First-principles data

1. orthorhombic BaGe2O3 (space group Imma): SevenNet-l3i5 (machine-learned potential) min. optical phonon freq. at Γ (imag. as negative) 46.19 cm^-1
2. trigonal InGa3P3As (space group P3m1): r2SCAN min. optical phonon freq. at Γ (imag. as negative) 53.21 cm^-1
3. orthorhombic RbKAuAs (space group Ama2): PET-MAD-S 1.6 (machine-learned potential) min. optical phonon freq. at Γ (imag. as negative) 35.49 cm^-1
4. orthorhombic V5Cu (space group Cmmm): HISS min. optical phonon freq. at Γ (imag. as negative) 73.69 cm^-1
5. trigonal TaSi2C3 (space group P3m1), uniaxial strain ∥ [0001]: +1%: HSE06 min. optical phonon freq. at Γ (imag. as negative) 60.63 cm^-1
6. α-PbO2-type germania, applied [001]–[010] shear of +5.4%: r2SCAN min. optical phonon freq. at Γ (imag. as negative) 182.4 cm^-1
7. CaMgAl2 (space group Fm-3m): PBEsol min. optical phonon freq. at Γ (imag. as negative) 169.3 cm^-1
8. BaSe3 (space group P-421m), at 1.5 GPa: r2SCAN min. optical phonon freq. at Γ (imag. as negative) 63.86 cm^-1, Tr(κL)/3 at 300 K 1.437 W/(m·K), κ_lat ⊥ c at 300 K 1.450 W/(m·K), c-axis lattice thermal conductivity at 300 K 1.411 W/(m·K), directionally averaged lattice thermal conductivity at 300 K without isotope scattering 1.448 W/(m·K); vs measured: BaSe3 (P-421m) at ambient pressure: thermal conductivity 1.07 W/(m K) (polycrystal, 295 K, total thermal conductivity of a semiconductor)
9. trigonal Cd3Zn3S2Te4 (space group P3m1), applied [1-100]–[0001] shear of +1.12%: PBEsol min. optical phonon freq. at Γ (imag. as negative) 20.02 cm^-1
10. tetragonal AgCuPS4 (space group I-4), biaxially strained by -1.5% in the (001) plane: PET-OMAD-S (machine-learned potential) min. optical phonon freq. at Γ (imag. as negative) 54.42 cm^-1
11. Ti2Ru6B (space group Fm-3m): SevenNet-0 (machine-learned potential) min. optical phonon freq. at Γ (imag. as negative) 64.22 cm^-1
12. monoclinic NbSi3C4 (space group Cm): MACE-MPA-0 (machine-learned potential) min. optical phonon freq. at Γ (imag. as negative) 140.5 cm^-1
13. monoclinic Mg2ZnTe3 (space group Cc): PET-OMat-S (machine-learned potential) min. optical phonon freq. at Γ (imag. as negative) 38.72 cm^-1
14. tetragonal SmIr2Sn2 (space group I4/mmm): MACE-MPA-0 (machine-learned potential) min. optical phonon freq. at Γ (imag. as negative) 60.81 cm^-1
15. ZrV2CuN (space group P4/mmm), on the lattice of ZrTi2CuN: PBEsol min. optical phonon freq. at Γ (imag. as negative) 81.03 cm^-1
16. triclinic Cu2InGaSe3S (space group P1): PBEsol min. optical phonon freq. at Γ (imag. as negative) 61.18 cm^-1
17. monoclinic Sr2Zn4AlInSi2 (space group C2): PBEsol min. optical phonon freq. at Γ (imag. as negative) 82.85 cm^-1
18. monoclinic InGaS2 (space group Cm): PET-OMAD-S+D3(BJ) (machine-learned potential) (remark: doubtful: it relaxed to a cell whose proportions differ from the given one's by over 8%) min. optical phonon freq. at Γ (imag. as negative) 68.72 cm^-1
19. tetragonal Y2BiO2 (space group I4/mmm), biaxially strained by +1.2% in the (100) plane: PBEsol min. optical phonon freq. at Γ (imag. as negative) 57.96 cm^-1
20. orthorhombic GaAl4N5 (space group Immm): PBEsol min. optical phonon freq. at Γ (imag. as negative) 166.6 cm^-1, ε∞ (isotropic average) 5.612, Tr(κL)/3 at 300 K 27.97 W/(m·K), directionally averaged lattice thermal conductivity at 300 K without isotope scattering 28.12 W/(m·K), polarization-averaged long-wavelength refractive index 2.369
21. 1T-platinum diselenide (space group P-3m1), applied [11-20]–[0001] shear of +0.75%: rVV10 min. optical phonon freq. at Γ (imag. as negative) 151.2 cm^-1
22. D03 triiron aluminide, ε_biax = +2% in the (001) plane, all other strains zero: MEAM (force field) min. optical phonon freq. at Γ (imag. as negative) 213.7 cm^-1
23. Ta3Se2 (space group I4/mmm): r²SCAN+rVV10 min. optical phonon freq. at Γ (imag. as negative) 52.04 cm^-1
24. rhombohedral CaAl2SnO6 (space group R3): SevenNet-0 (machine-learned potential) min. optical phonon freq. at Γ (imag. as negative) 172.4 cm^-1
25. monoclinic HfSn2PtS8 (space group C2/m): BEEF-vdW min. optical phonon freq. at Γ (imag. as negative) -44.28 cm^-1
26. NiAs-type ScTe (space group P63/mmc): PBEsol min. optical phonon freq. at Γ (imag. as negative) 119.9 cm^-1
27. rhombohedral InAlPSb (space group R3m): r2SCAN min. optical phonon freq. at Γ (imag. as negative) 33.16 cm^-1
28. tetragonal aluminum monoxycarbide (space group I-42d): PBEsol min. optical phonon freq. at Γ (imag. as negative) 264.6 cm^-1, ε∞ (isotropic average) 5.718, polarization-averaged long-wavelength refractive index 2.391, birefringence Δn (ne − no) -0.041; vs measured: Al2CO (hexagonal, P63mc): refractive index 2.16 (at 589 nm, along c)
29. hexagonal lead(II) telluride (space group P63/mmc): PET-OMAD-S (machine-learned potential) min. optical phonon freq. at Γ (imag. as negative) 40.12 cm^-1
30. orthorhombic LaNi2SbC (space group Cmcm): r2SCAN min. optical phonon freq. at Γ (imag. as negative) 74.75 cm^-1
31. L12 ZrRh3, biaxially strained by +1.2% in the (111) plane: r2SCAN min. optical phonon freq. at Γ (imag. as negative) 144.3 cm^-1
32. tetragonal FrScO2 (space group I-42d): HSE06 min. optical phonon freq. at Γ (imag. as negative) 40.38 cm^-1